DFT results

We ran PBEsol on LaPtPdGa₂ (100) (P4/nmm) (slab thickness = 6.5 Å) and found that its workfunction is 3.8 eV.
When the (11-20) surface of KIrSe2 (R-3m) (9.7 Å film) is calculated with N12-SX (remark: doubtful: it includes the strain energy of another functional's geometry), the surface formation energy is 0.9 J m-2.
When rhombohedral LaGaO₃ (R3̄c) is calculated with BEEF-vdW, the theoretical widest band gap in the vicinity of the Fermi level is 3.834 eV and the theoretical E_gap (HOMO-LUMO) is 3.834 eV. When LaGaO3 (Pnma) is measured, the band gap is 4.4 eV.
When an Ir_Ni center in L12 Ni₃Sn (Pm3̄m) (16.7% Ir doping) is calculated with r2SCAN+SOC, the density of states within about 0.4 eV of the Fermi energy is 0.894 states/eV per atom.
When ordered Sn₀.₄₃₇₅Ge₀.₅₆₂₅ (P3m1) is calculated with HSE06, the theoretical E_gap (HOMO-LUMO) is 0.044 eV.
We ran PET-MAD-S 1.6 (machine-learned potential) on LaRhPtAl₂ (P4/nmm) and found that its E_form is -1.1 eV atom⁻¹.
We ran PBEsol on MnFe₅PtNi (Amm2) and found that its cell volume per atom is 12 Å3/atom.
We ran PBEsol on PuOBr (100) (P4/nmm) (slab thickness = 4.0 Å) and found that its electron affinity χ is 4.2 eV.
We ran r2SCAN+SOC on the (110) surface of RhPt (I41/amd) (8.2 Å film) and found that its workfunction is 4.9 eV.
When Pb substituting for Al (next to 6 Al, 2 Cu, 1 Mo and 3 W) in W3MoCu2Al10 (P4/mmm) (1 in 20) is calculated with HSE06, the substitution energy is 2.7 eV.
When TlHgCl₃ (100) (Pnma) (slab thickness = 9.1 Å) is calculated with HSE06, the theoretical minimum vertical band gap is 3.822 eV. Experiment gives bulk TlHgCl3 (Pnma) a band gap of 2.74 eV (single crystal, 292 K, optical absorption edge).
We ran LAK on a neutral Oᵢ center in SrAu₄Sb (F4̄3m) (pure-element reservoirs, 24-atom supercell) (remark: doubtful: it includes the strain energy of another functional's geometry) and found that its defect formation energy is -1.2 eV.
When Y₄Rh₂Au (R3̄m) is calculated with r²SCAN, the density of states within about 0.2 eV of the Fermi energy is 0.583 states/eV per atom.
We ran MS0 on Rb₉BaCu₂Sb₄ (P1) (pair arrangement: intermediate) (remark: doubtful: the moment doesn't fit the electron count, so bands are partly filled on this k-mesh) and found that its total magnetization of the cell is 1.222 μB and its largest local magnetic moment (spin contribution) is 0.057 μB.
We ran HSE06 on a Cl_O center in CaCu₆O₈ (Fm3̄m) (1 in every 32 substituted) and found that its substitution energy is 1.1 eV.
We ran PBE0-1/3 on ordered Sn₀.₀₆₂₅Ge₀.₁₂₅Si₀.₈₁₂₅ (Cm) and found that its theoretical widest band gap in the vicinity of the Fermi level is 1.812 eV and its theoretical E_gap (HOMO-LUMO) is 1.812 eV.
When CdZn4Te5 (I-4) is calculated with bond-order (force field) (remark: without LO-TO splitting), the maximum zone-center phonon frequency (no LO-TO splitting) is 239 1/cm.
We ran HSE06 on a film, in (001) orientation, of TaPd₂ (about 12 Å thick, with silver in place of the outermost palladium) and found that its theoretical E_gap is 0.0 eV.
When a film, in (001) orientation, of MgPd₂As (thickness ≈ 8 Å, indices referred to the ordered cell) is calculated with PBEsol, the density of states within about 0.2 eV of the Fermi energy is 0.460 states/eV per atom.
We ran r2SCAN+D3(BJ)-ATM on Mg₃Sc₄Rh (110) (P4/mmm) (slab thickness = 9.2 Å) (remark: doubtful: it includes the strain energy of another functional's geometry) and found that its surface formation energy is 1.3 J m-2.
When La₅YAs₆ (010) (C2/m) (slab thickness = 12.8 Å) is calculated with HSE06, the electron affinity χ is 3.3 eV.
When the (11-20) surface of BaSrCu2Si2 (P-3m1) (8.2 Å film) is calculated with HSE06, the workfunction is 3.1 eV.
When ordered Hf₀.₈Ti₀.₂C (I4/m) is calculated with r²SCAN, the unit-cell parameter a is 7.247 Å and the c-axis lattice parameter is 4.594 Å.
We ran mBEEF on a Sb_As center in InGa₃P₃As (R3m) (1 in every 4 substituted) and found that its theoretical widest band gap in the vicinity of the Fermi level is 0.252 eV and its theoretical E_gap (HOMO-LUMO) is 0.252 eV.